[rev-vdW-DF2] Pd12Bi11AsSb4 [P1, no. 1]: density of states within about 0.4 eV of the Fermi level = 0.471 states/eV per atom
[HSE06+D3(BJ)] ZrSn4S2Se8 [P1, no. 1], neutral vacant Se site (VSe) (site 5 of 8), 30-atom host supercell, chemical potentials taken from the elemental phases (remark: doubtful: it includes the strain energy of another functional's geometry): defect formation energy = 2.82 eV
[vdW-DF3-opt1] Ba2VPO7 [Cm], neutral O vacancy (site 3 of 5), 33-atom cell: calculated widest gap near the Fermi level = 2.092 eV, calculated gap between filled and empty levels = 2.092 eV
[SCAN+rVV10] KNaZnO2 (010) surface [C2/c, no. 15], slab thickness = 9.6 Å: electron affinity = 1.06 eV
[GGA-PBEsol] TiCo3Al2 (010) surface [Cmmm, no. 65], slab thickness = 6.1 Å: work function = 4.74 eV
[r2SCAN+D3(BJ)-ATM] In6PAs4Sb [P3m1, no. 156], neutral vacant In site (VIn) (site 5 of 6), 36 atoms per supercell: calculated gap between filled and empty levels = 0.000 eV
[LDA] In3AlSe6 [Cm, no. 8], Hg on the In site (HgIn) (4-fold site), 1/12 substitution (remark: doubtful: it includes the strain energy of another functional's geometry): substitution energy = 1.62 eV
[HSE06] CdHg3STe3 [Amm2, no. 38], Sb on the Te site (SbTe) (next to 4 Hg), with 16.7% antimony: calculated gap between filled and empty levels = 0.000 eV
[r²SCAN] GaAlBi2 [R3m, no. 160], neutral vacant Bi site (VBi) (next to 3 Al and 1 Ga), 28 atoms per supercell: mean outward shift of the defect site's first shell of neighbours = -0.842 Å, largest shift of a host atom = 3.051 Å
[EV93] CsKPdH4 [I-4m2, no. 119], neutral vacant H site (VH), 56 atoms per supercell: net spin moment of the cell = 1.006 μB, largest spin moment on one atom = 0.344 μB
[HSE06] In3Ga3P2As4 [P3m1, no. 156]: calculated widest gap near the Fermi level = 0.811 eV, calculated gap between filled and empty levels = 0.811 eV
[LDA] IrNiCu2 (110) surface [P4mm, no. 99], slab thickness = 3.7 Å: net moment = 0.20 μB per atom
[HSE06] AgInSe2 (silver indium diselenide), (11-20)-oriented slab, roughly 9 angstroms thick, using the ordered phase's crystallographic axes, outermost selenium atoms replaced by tellurium: electron affinity = 4.35 eV
[SOGGA] Nb3MoCo3 [P6mm, no. 183] (remark: doubtful): energy of mixing from Mo4Co3 and Nb4Co3 in the P6/mmm structure = -38.12 meV/atom
[BEEF-vdW] Ba3LaO4 (010) surface [C2/m, no. 12], slab thickness = 9.4 Å: work function = 2.64 eV
[HISS] CaSb (10-10) surface [P63/mmc, no. 194], slab thickness = 16.4 Å (remark: doubtful: the gap is so narrow that the bands may be crossed or inverted): calculated smallest direct gap = 0.986 eV
[LDA] RhPt2Zn, (100)-oriented slab, film thickness ca. 8 Å, Miller indices {110} referred to the underlying tetragonal lattice: net moment = 0.00 μB per atom
[rev-vdW-DF2] Al3B2As5 (11-20) surface [R3m, no. 160], slab thickness = 7.5 Å: electron affinity = 4.24 eV
[HSE06] Ni5Ge, (100)-oriented slab, thickness t ≈ 11 Å: density of states within about 0.2 eV of the Fermi level = 0.241 states/eV per atom, spin polarisation near the Fermi level = -7.94 %, largest spin moment on one atom = 0.877 μB
[r²SCAN] Y6BiSe5 [C2/m, no. 12], neutral N at an interstitial site (N_i), 36 atoms per supercell: largest shift of a host atom = 0.366 Å
[vdW-DF3-opt2] ZrTe2 (zirconium ditelluride) [C2/m, no. 12]: energy of formation = -0.87 eV per atom [lab value: ZrTe2 (P-3m1): formation enthalpy -294.1 kJ/mol, or -1.016 eV/atom (powder, 298.15 K, fluorine combustion calorimetry)]
[r²SCAN] Ca3Ir2Zn3 (001) surface [Cmcm, no. 63], slab thickness = 14.8 Å: density of states within about 0.2 eV of the Fermi level = 0.227 states/eV per atom
[r²SCAN] In2Ga3P3As2 [Cm], Cd substituting for Ga (site 2 of 3), 1 in 9 (remark: doubtful): substitution energy = 1.00 eV
[PET-OMAD-S (machine-learned potential)] LaY5Bi6 [C2/m]: energy of formation = -0.95 eV per atom
[GGA-PBEsol] Nb2WMo6 (100) surface [C2/m, no. 12], slab thickness = 18.2 Å: surface energy = 3.36 J/m²
[HSE12s] BaBi3 (311) surface [Pm-3m, no. 221], slab thickness = 4.6 Å (remark: doubtful: it includes the strain energy of another functional's geometry): surface energy = 0.34 J/m²
[optB88-vdW] RhPd [P3m1], (11-20) surface, 8.1 Å film: density of states within about 0.2 eV of the Fermi level = 1.704 states/eV per atom
[HSE06] LaRhAgGa2 [Cmme, no. 67], Cu on the Ag site (CuAg), 1/6 substitution: density of states within about 0.4 eV of the Fermi level = 0.422 states/eV per atom
[LDA] Tl5BiTe4 (100) surface [C2/m, no. 12], slab thickness = 9.6 Å: electron affinity = 3.65 eV
[r²SCAN] In2AlAsSb2 (100) surface [I-4m2, no. 119], slab thickness = 4.4 Å: surface energy = 0.45 J/m²
[PET-MAD-S 1.6 (machine-learned potential)] Ca3Zn3Cd [Imm2]: volume = 25.0 Å³ per atom
[LDA] CaTiIr2Ge [I-4m2, no. 119], neutral vacant Ti site (VTi), 25 atoms per supercell: density of states within about 0.4 eV of the Fermi level = 0.627 states/eV per atom